Task: estimate the GGA-PBE result for TeSMo₂O₁₂ (I4mm).
Answer: mean atomic volume 15.5 A^3/atom

Task: estimate the GGA-PBE result for ScMnCo (Amm2) (-1% biaxial strain in the (100) plane) (remark: doubtful).
Answer: mean atomic volume 13.7 A^3/atom

Task: estimate the GGA-PBE result for Nb2WMo3 (Cmm2) (-1% biaxial strain in the (001) plane).
Answer: mean atomic volume 16.4 A^3/atom

Q: What does GGA-PBE give for ZrSi₃N₄ (R3̄m)?
A: The mean atomic volume is 9.5 A^3/atom.

Q: What does PBE+U give for TmMg₃ (Pm3̄m)?
A: The mean atomic volume is 26.8 A^3/atom.

Q: What does rigid-ion Morse (force field) give for TiSi₂O₆ (C2)?
A: The mean atomic volume is 14.4 A^3/atom.

Q: What does vdW-DF-C09 give for Heusler YAu2In (Fm-3m)?
A: The mean atomic volume is 20.5 A^3/atom.
Measurements on YAu2In (Fm-3m) find a volume of 20.47 Å³/atom (diffraction).

Q: What does rigid-ion Morse (force field) give for ordered ZrGe₀.₅Si₀.₅O₄ (R3m) (under 1.5 GPa)?
A: The mean atomic volume is 25.1 A^3/atom.

Q: What does GGA-PBEsol give for ordered Ba₀.₅Ca₀.₅HfO₃ (I4̄2m) (under 4.5 GPa)?
A: The mean atomic volume is 13.2 A^3/atom.

Task: estimate the PET-MAD-S 1.6+D3(BJ) (machine-learned potential) result for HfNF (F-43m) (-2.4% uniaxial strain along [111]).
Answer: mean atomic volume 11.2 A^3/atom

Task: estimate the EAM (force field) result for hcp gold (hexagonal close-packed starting structure).
Answer: mean atomic volume 17.0 A^3/atom
Experimentally, it has a volume of 17.77 Å³/atom (diffraction).

Task: estimate the MACE-MPA-0 (machine-learned potential) result for MoP (I41md).
Answer: mean atomic volume 13.8 A^3/atom
Experiment gives MoP (P-6m2) a volume of 14.35 Å³/atom (diffraction).